First-principles data

PBE gives the (010) surface of Y2Cl3 in C2/m (5.8 Å film) a WF of 2.97 eV.
SCAN gives the (110) surface of zinc-blende GaAs in F-43m (6.1 Å film) a valence band maximum below the vacuum level of 5.23 eV. Experiment gives it an ionisation energy of 5.47 eV ((110) face).
PBEsol gives a (100) slab of orthorhombic ordered Zr0.5Ti0.5O2 in Pmma (t_film = 3.9 Å) a conduction band minimum below the vacuum level of 4.23 eV.
HSE06@PBE gives the (11-20) surface of Cs2PtC2 in P-3m1 (11.5 Å film) a computed band gap E_g of 1.56 eV.
PBEsol gives a (001) slab of alpha-MoSi2 (t_film = 15.7 Å) a ⟨d_NN⟩ of 2.556 angstrom, a separation of the film's two opposite outermost atomic planes of 14.13 angstrom and a closest atom–atom distance of 2.500 angstrom.
LDA predicts that a (10-10) film of Mg2PtSi (about 7 Å thick (on the ordered crystal's own axes), with In for the outermost Mg) has a density of states within about 0.2 eV of the Fermi energy of 0.435 states/eV per atom.
PBEsol gives a (11-20) slab of trigonal SrAl2Si2 in P-3m1 (t_film = 6.3 Å) a WF of 3.82 eV.
rev-vdW-DF2 gives a (001) slab of orthorhombic RhGe (t_film = 9.7 Å) a density of states within about 0.2 eV of the Fermi energy of 0.554 states/eV per atom.
LDA predicts that a neutral gallium monovacancy in rhombohedral ordered Sc0.5Ga0.5N in R-3m (+1% biaxial strain in the (0001) plane (cubic {111}), 28-atom supercell, referenced to the pure elements) (remark: doubtful: it includes the strain energy of another functional's geometry) has an E_f of 5.81 eV.
MACE-MPA-0 (machine-learned potential) gives a (100) slab of tetragonal SnPbSeTe in P4/nmm (t_film = 4.4 Å) a surface formation energy of 0.14 J m-2.
PET-OMat-S (machine-learned potential) gives a neutral carbon self-interstitial in diamond (C) (32-atom cell, chemical potentials of the pure elements) an E_f of 9.85 eV.
LDA gives indium replacing zinc in cubic ordered Cd0.75Zn0.25S in P-43m (25% In doping) a lattice parameter a of 5.703 angstrom, an average distance from the dopant site to its 4 nearest neighbors of 2.506 angstrom and a volume change per atom of 2.666 %.
PBEsol gives a sheet of SnCrTe3 a conduction band minimum below the vacuum level of 4.68 eV.
PBEsol predicts that a (001) slab of monoclinic RhCo in C2/m (t_film = 15.8 Å) has a net spin moment of 1.15 μB per atom.
HSE06@PBE predicts that a (11-20) slab of hexagonal ZrSiC2 in P63mc (t_film = 8.2 Å) has a conduction band minimum below the vacuum level of 2.36 eV.
HSE06@PBE gives a (100) slab of orthorhombic CsSrBr3 in Pnma (t_film = 8.4 Å) a computed E_g^dir of 5.362 eV.
PBE gives an atomically thin sheet of HfRe2S3Se3 (remark: doubtful: the cell and its end members may not have kept one structure) a mixing enthalpy ΔH_mix with respect to HfSSe and ReSSe in the same 2D structure of -228.5 meV per atom.
PBEsol gives tetragonal BaTeO4 in I41/a an ε(0) of 11.2.
LDA gives a (100) slab of MnP-type NiSi (t_film = 10.3 Å) a WF of 5.05 eV. Experimentally, NiSi (Pnma) has a work function of 4.84 eV (approximate value).
r2SCAN predicts that an antimony substitutional in Bi-I (6.25% Sb doping) (remark: doubtful: differences from other cells or methods may come from unequal k-meshes, smearings or other settings) has a lattice parameter c of 12.33 angstrom and a volume change per atom of -0.749 %.
PBE predicts that a (11-20) slab of trigonal In2AlAsSb2 in P3m1 (t_film = 9.0 Å) has a valence band maximum below the vacuum level of 4.77 eV.
PBEsol gives the (100) surface of Ru2GeSi in P21 (14.3 Å film) a ⟨d_NN⟩ of 2.421 angstrom, a separation of the film's two opposite outermost atomic planes of 12.78 angstrom and a closest atom–atom distance of 2.371 angstrom.
PBE predicts that a neutral Al-on-P antisite (site 5 of 6) in GaAl5P6 in P3m1 (36-atom cell) (remark: doubtful) has a total magnetic moment per cell of 0.250 μ_B and a largest local spin magnetic moment μ_spin of 0.025 μ_B.
HSE06 gives the (11-20) surface of PbSiC2 in P3m1 (5.1 Å film) a valence band maximum below the vacuum level of 4.96 eV.
PBEsol predicts that orthorhombic TiWAsP in Imm2 has a mean atomic volume of 15.2 Å3/atom.
LDA gives a sheet of HfSSe in P3m1 (1 layer) a computed band gap E_g of 0.71 eV.
rev-vdW-DF2 gives P substituting for Se (6-fold site) in GeSb2Se2Te2 in R3m (1 in 8) a lattice parameter a of 4.120 angstrom, a lattice parameter c of 39.80 angstrom, an average distance from the dopant site to its 6 nearest neighbors of 2.899 angstrom and a volume change per atom of -2.177 %.
r2SCAN predicts that monoclinic MgCd4HgS6 in Cm has a density of 4.782 g/cm3, a ⟨d_NN⟩ of 2.515 angstrom, a lattice parameter a of 15.26 angstrom, a b-axis length of 4.151 angstrom, a lattice parameter c of 9.847 angstrom and a ∠(a, c) of the conventional cell of 105.2 °.
PBEsol predicts that a (111) slab of fcc Ni (t_film = 16.0 Å) has a ⟨d_NN⟩ of 2.437 angstrom, a separation of the film's two opposite outermost atomic planes of 13.94 angstrom and a closest atom–atom distance of 2.426 angstrom.
PBEsol gives In substituting for Sn in SnSi5 in I-4m2 (1 in 5) a computed electronic gap between occupied and empty levels of 0.000 eV.
PBE gives a neutral tungsten-on-niobium antisite in tetragonal NbW2 in I4/mmm (27-atom supercell) a density of states within about 0.4 eV of the Fermi energy of 0.417 states/eV per atom.
PBEsol gives a neutral barium monovacancy in trigonal ordered Ba0.5Sr0.5PtAs in P-3m1 (24-atom cell, chemical potentials of the pure elements) an E_f of 4.02 eV.